Calculated properties

Q: What does SG4 give for chalcopyrite cadmium tin arsenide (-1.5% biaxial strain in the (100) plane) (remark: without LO-TO splitting)?
A: The highest zone-center phonon is 229 cm-1.

Task: estimate the DFT-r2SCAN result for RbSbO2 in C2/c, #15.
Answer: volume 21.0 Å³/atom

Task: estimate the PBEsol+SOC result for Ni2Bi in Fd-3m, #227.
Answer: magnetic moment 0.23 μB/atom

Task: estimate the PET-OMat-S (machine-learned potential) result for epsilon-titanium monoxide (+4.5% biaxial strain in the (0001) plane).
Answer: energy relative to the unstrained cell 53.04 meV/atom and mean in-plane stress, positive in tension 16.70 GPa

Q: What does DFT-r2SCAN give for HfAuZn2 in F-43m, #216?
A: The electron-phonon coupling constant λ is 0.682 and the electrons' mean free path at 300 K is 4.436 nm.

Task: estimate the DFT-r2SCAN result for Hg3Zn3Se4Te2 in Cm, #8 (at 2 GPa).
Answer: volume 27.0 Å³/atom

Q: What does DFT (LDA) give for aluminum monotelluride in C2/m, #12?
A: The volume is 30.0 Å³/atom.

Q: What does DFT-PBEsol give for Sc2LaSi6 in P6/mmm, #191 (remark: doubtful)?
A: The resistivity from phonons at 300 K (in the basal plane) is 47.56 μΩ cm, the resistivity from phonons at 300 K (along c) is 47.90 μΩ cm, the electron-phonon coupling constant λ is 1.021 and the electrons' mean free path at 300 K is 2.989 nm.

Task: estimate the DFT (LDA) result for Ga4PAs2Sb in P-42m.
Answer: bulk modulus 74 GPa

As measured, unstrained AgCl (Fm-3m) has a smallest direct gap of 5.1 eV (roughly, at an unstated temperature, from the absorption edge).
Task: estimate the rSCAN result for rock-salt AgCl in Fm-3m (-1.6% uniaxial strain along [111]).
Answer: theoretical smallest direct gap 3.467 eV

Experimentally, Cu2As (P4/nmm) has a volume of 14.21 Å³/atom (diffraction).
Q: What does MACE-MPA-0 (machine-learned potential) give for Cu2As in P4/nmm?
A: The volume is 14.5 Å³/atom.

Q: What does SevenNet-0 (machine-learned potential) give for TiPtGe in P-6m2, #187?
A: The bulk modulus is 151 GPa.

Task: estimate the DFT-PBEsol result for LaRuRhAs2 in I-4m2 (on the lattice of CaRuRhAs2).
Answer: resistivity times mean free path, ρλ (along c) 11.27 10⁻¹⁶ Ω m²

Task: estimate the MACE-MPA-0 (machine-learned potential) result for Mn6SiGe2 in P-62m, #189 (remark: doubtful: it relaxed to a cell whose proportions differ from the given one's by over 8%).
Answer: shear modulus (Hill average) 60.97 GPa, Young's modulus (Hill average) 154.0 GPa, elastic constant C11 231.9 GPa, elastic constant C12 85.72 GPa, elastic constant C13 89.31 GPa and elastic constant C33 96.20 GPa

Q: What does LDA+U give for Cs2NiPdCoS4 in C2/m, #12?
A: The magnetic moment is 0.24 μB/atom.

Experiment gives SiSe2 (phase not stated) a formation enthalpy of -177.6 kJ/mol, or -0.6136 eV/atom (single crystal, 298.15 K, fluorine combustion calorimetry).
Task: estimate the PET-OMat-S (machine-learned potential) result for silicon diselenide in I-42d, #122 (remark: doubtful: it includes the strain energy of another functional's geometry).
Answer: formation energy -0.41 eV/atom

Q: What does PET-OMat-S (machine-learned potential) give for MgZrPdCu in F-43m, #216?
A: The longitudinal speed of sound in a polycrystal is 4.677 km/s, the transverse speed of sound in a polycrystal is 2.167 km/s and the elastic Debye temperature is 282.4 K.

Task: estimate the MACE-MPA-0 (machine-learned potential) result for HfZr5C3N3 in P3m1.
Answer: lowest optical phonon at the zone centre (negative if imaginary) 68.84 cm⁻¹

Q: What does DFT-r2SCAN give for WTiN in C2/m, #12?
A: The density is 11.27 g/cm³, the mean distance to the nearest neighbour is 2.089 Å, the lattice constant a is 9.976 Å, the lattice constant b is 2.868 Å, the lattice constant c is 5.125 Å and the β of the conventional cell is 98.85 °.

Q: What does TASK give for ZnIn2PbCl6 in R3, #146?
A: The electron effective mass is 0.47 m_e.

Q: What does rVV10 give for HfZrPtSe6 in P3m1 (-0.5% biaxial strain in the (0001) plane)?
A: The lowest optical phonon at the zone centre (negative if imaginary) is 20.40 cm⁻¹.

Task: estimate the RS-DDH+SOC result for LaBiAl2O6 in Imm2, #44 (remark: doubtful: the result may owe much to the strain of another method's geometry).
Answer: theoretical smallest direct gap 4.769 eV

Task: estimate the DFT-HSE06 result for RbK3I4Br2Cl2 in P1.
Answer: electron effective mass 0.85 m_e

Experimentally, LiZnAs (F-43m) at ambient pressure has a band gap of 1.5 eV (direct).
Q: What does B1WC give for half-Heusler lithium zinc arsenide in F-43m, #216 (at 3 GPa)?
A: The theoretical smallest direct gap is 1.789 eV.